r2SCAN0 run on magnesium aluminate spinel finished: magnetic moment = 0.00 μB/atom
r2SCAN+U run on ZnNi4O5 (C2/m) finished: mean atomic volume = 9.3 Å³ per atom
r2SCANh run on InCu2BSe4 (I-42m, #121) finished: calculated smallest direct band-gap energy E_g,dir = 0.76 eV, calculated band gap including spin-orbit coupling = 0.70 eV, crystal density = 5.81 g/cm³, decomposition energy (negative if stable) = 27 meV per atom
DFT-r2SCAN run on pyrochlore Ru2Cd2O7 finished: mean atomic volume = 11.8 Å³ per atom
DFT-HSE06 run on reidite (zirconium silicate) finished: calculated smallest direct band-gap energy E_g,dir = 6.08 eV
DFT-r2SCAN run on Ga8GeO14 (Pmc21, #26) finished: calculated Kane parameter E_p for the transition across the lowest direct bandgap = 0.05 eV
DFT-HSE06 run on orthorhombic inverse perovskite Sr3SiO finished: calculated smallest direct band-gap energy E_g,dir = 0.76 eV [observed: optical gap = 0.84 eV (from a Tauc plot for a direct gap, at room temperature, by diffuse reflectance, on a pressed powder)]
r2SCAN+rVV10 run on (C2H7ON4)(C2N3) (C2/c, #15) finished: enthalpy of formation = -0.22 eV per atom
vdW-DF-cx run on silicon monoselenide (Cmc21, #36) finished: mean atomic volume = 23.9 Å³ per atom
r2SCANh run on Ga3In2Y3O12 garnet finished: magnetic moment = 0.00 μB/atom
DFT-r2SCAN run on ZnCu2GeSe2S2 (C2, #5) finished: mean atomic volume = 20.1 Å³ per atom
DFT-r2SCAN run on Li5AlO4 (Pmmn) finished: crystal density = 2.27 g/cm³, decomposition energy (negative if stable) = 5 meV per atom, E_coh = 4.67 eV per atom [observed: Li5AlO4 (phase not stated): density = 2.22 g/cm³]
DFT-r2SCAN run on Ba3Pt2Zn3 (Cmcm) finished: magnetic moment = 0.00 μB/atom
time-dependent r2SCAN run on Ce2Cs2Te5 (Cmce, #64) finished: position of the main maximum of −Im(1/ε) in TD-DFT = 16.7 eV
DFT-r2SCAN run on strontium indate (Pnma, #62) finished: incompressibility = 147 GPa
DFT-HSE06 run on Y2CaO4 (Pnma, #62) finished: calculated energy band gap = 5.38 eV
Ziman's formula (on r2SCAN's electron-phonon coupling, with PBEsol's spin-orbit correction) run on Sc3SbTe2 (Immm, #71) finished: d ln ρ_e-ph/dT at T = 300 K (r2SCAN, SOC-corrected where applicable) = 0.357 % per K
DFT-r2SCAN run on Nb2ScC3 (P-3m1, #164) finished: average interband ε_2 from 800 to 2500 nm = 18.8, mean absorption cross section per unit volume of a small sphere in water at wavelengths from 700 to 1350 nm = 9.9 μm² per μm³, mean absorption cross section per unit volume of a small sphere in water at wavelengths from 400 to 700 nm = 11.0 μm² per μm³
DFT-r2SCAN run on LiPd4Bi (C2/m) finished: enthalpy of formation = -0.32 eV per atom
DFT-r2SCAN run on barium calcium tungstate(110) surface (I4/m, #87) finished: surface energy σ = 1.05 J/m²
DFT-r2SCAN run on stannite Cu2CdSiTe4 (I-42m) finished: mean atomic volume = 27.9 Å³ per atom
DFT-r2SCAN run on LiPt7 (Fm-3m) finished: shear modulus μ = 83 GPa, Young's modulus = 224 GPa
r2SCAN+rVV10 run on Zr3In (P4/mmm), (201) surface finished: surface energy σ = 1.88 J/m²
DFT-r2SCAN run on Co2FeB (Pnma, #62) finished: crystal density = 8.06 g/cm³, decomposition energy (negative if stable) = 74 meV per atom, E_coh = 5.24 eV per atom, electronic density of states at the Fermi level N(E_F) = 0.59 per eV per atom
DFT-r2SCAN run on CsAg3Te3 (C2/m) finished: mean atomic volume = 32.4 Å³ per atom
r2SCAN+U run on SrMn2O9P2 (C2, #5) finished: mean atomic volume = 12.6 Å³ per atom
DFT-r2SCAN run on TiMg4N4 (P-1, #2) finished: incompressibility = 132 GPa
DFT-r2SCAN run on Au2MnAl (Fm-3m), (110) surface finished: electron work function = 4.54 eV
DFT-r2SCAN run on perovskite strontium hafnium sulfide finished: enthalpy of formation = -2.09 eV per atom
DFT-r2SCAN run on Hf2Co (I4/mcm), (101) surface finished: electron work function = 3.86 eV
r2SCAN, for one domain at 0 K run on CaLi2SiS4 (I-42m, #121) finished: magnitude of the longitudinal piezoelectric coefficient d_33 along c = 0.0 pC/N
DFT-r2SCAN run on AlTa3C2 MAX phase finished: Fermi velocity (RMS average) = 4.82 10⁵ m/s, plasma energy along the a direction = 1.83 eV, Drude plasma frequency for E ∥ b = 1.83 eV, plasma energy along the c direction = 1.57 eV